Simulation summary

r²SCAN run on Cl2 I1 K1 (P63/mmc, hexagonal), (11-20) facet, 7.5 Å thin film finished: ionization potential = 5.95 eV
HSE run on Ga2AlP2Sb (Cm) finished: cell volume per atom = 22.9 A^3/atom
HSE run on orthorhombic inverse perovskite Sr3SiO, substitutional germanium on the silicon site (GeSi), on 1 of 8 sublattice sites finished: calculated largest E_g near the Fermi energy = 0.881 eV, calculated energy of the lowest unoccupied state relative to the highest occupied state = 0.881 eV; vs expt.: Sr3SiO (Pnma): optical gap = 0.84 eV (from a Tauc plot for a direct gap, at room temperature, by diffuse reflectance, on a pressed powder)
HSE run on Zr2Pt3NiSi4 (P-4m2), neutral Si vacancy (site 2 of 3), 40-atom cell, from the pure elements (remark: doubtful: it includes the strain energy of another functional's geometry) finished: formation energy = 2.16 eV
TM run on intermetallic MgMn6Sn6 (P6/mmm, hexagonal), substitutional silicon on the tin site (SiSn) (site 1 of 3), doped with 16.7% silicon finished: N(E) within ~0.4 eV of E_F = 0.532 states/eV per atom, spin polarisation near the Fermi level = -36.09 %, largest on-site spin moment = 2.273 μB
r2SCAN-L run on Cu6BiO8 (Fm-3m), neutral C interstitial, 30-atom cell, from the pure elements (remark: doubtful: it includes the strain energy of another functional's geometry) finished: formation energy = 1.22 eV
r²SCAN run on Al1 C1 Ge6 Si6 (P1, triclinic), near configuration (remark: doubtful) finished: pair interaction energy (negative = attractive) = -0.182 eV
GGA-PBEsol run on La2Ni4GaSi3 (lanthanum nickel gallium silicide) (P-4m2, tetragonal), neutral antisite gallium on the silicon sublattice (GaSi) (4-fold site), periodic cell with 30 atoms finished: N(E) within ~0.4 eV of E_F = 0.730 states/eV per atom
DFT-LDA run on intermetallic NbCo5 (F-43m, cubic) finished: N(E) within ~0.4 eV of E_F = 1.508 states/eV per atom, spin polarisation near the Fermi level = -57.55 %, largest on-site spin moment = 1.517 μB
r²SCAN run on intermetallic Ca2Pt3PdZn4 (P-4m2, tetragonal), substitutional cadmium on the zinc site (CdZn) (site 2 of 3), on 1 of 16 sublattice sites finished: N(E) within ~0.4 eV of E_F = 0.301 states/eV per atom
GGA-PBEsol run on ScZrGe4 (scandium zirconium germanide) (Amm2, orthorhombic), (010) facet, 7.6 Å thin film finished: surface energy σ = 1.74 J/m2
r²SCAN run on Ag2 Ge1 Te4 Zn1 (I-42m, tetragonal) finished: N(E) within ~0.4 eV of E_F = 0.148 states/eV per atom
HSE run on ordered Cs0.5Rb1.5CdSnTe4 (P222, orthorhombic) finished: average distance between Cs and its 10 nearest neighbours = 3.870 Å
r²SCAN run on HgZn2Te3 (mercury zinc telluride) (Pm, monoclinic), substitutional aluminum on the zinc site (AlZn) (site 4 of 4), on 1 of 8 sublattice sites finished: unit-cell parameter a = 7.755 Å, lattice parameter b = 4.433 Å, lattice constant c = 10.90 Å, mean distance between the dopant and its 4 nearest neighbours = 2.695 Å, change in average atomic volume = 1.627 %
HSE run on EuTa2O6 (P4/mmm), neutral Li interstitial, 36-atom cell, from the pure elements (remark: doubtful: it includes the strain energy of another functional's geometry) finished: formation energy = -0.51 eV
HISS run on intermetallic NiCu2Al (R3m, rhombohedral), (11-20) facet, 3.9 Å thin film finished: N(E) within ~0.2 eV of E_F = 0.354 states/eV per atom
HSE run on D022 VAl3, substitutional rhenium on the aluminum site (Re_Al) (site 2 of 2), on 1 of 27 sublattice sites finished: N(E) within ~0.4 eV of E_F = 0.293 states/eV per atom
MS1 run on ZrV5Ir2 (P-4m2) finished: N(E) within ~0.4 eV of E_F = 0.738 states/eV per atom
DFT-LDA run on cubic ZrAl3, (111) facet, 7.1 Å thin film finished: electron work function = 4.65 eV; vs expt.: ZrAl3 (phase not stated): work function = 3.31 eV (1400 K, approximate)
TASK run on Re2S3Se (P-1), sheet, 2 layers finished: CBM effective mass = 0.58 m_0
r²SCAN run on Sn2HgBi2 (P-1), (100) surface, 4.4 Å film (remark: doubtful) finished: N(E) within ~0.2 eV of E_F = 0.574 states/eV per atom
r²SCAN run on intermetallic VRuFePt (Pmmm, orthorhombic) (remark: doubtful) finished: N(E) within ~0.4 eV of E_F = 0.743 states/eV per atom, spin polarisation near the Fermi level = -43.85 %, largest on-site spin moment = 3.138 μB
HSE run on intermetallic BaZnAl3, film, in (100) orientation,, approximately 13 Å thick, with Ga on the outermost Zn sites finished: electron work function = 3.48 eV
DFT-LDA run on Ga2MnWO8 (gallium manganese tungsten oxide) (Cmmm, orthorhombic), neutral interstitial hydrogen (H_i), periodic cell with 24 atoms finished: total magnetic moment per cell = 5.005 μB, largest on-site spin moment = 2.577 μB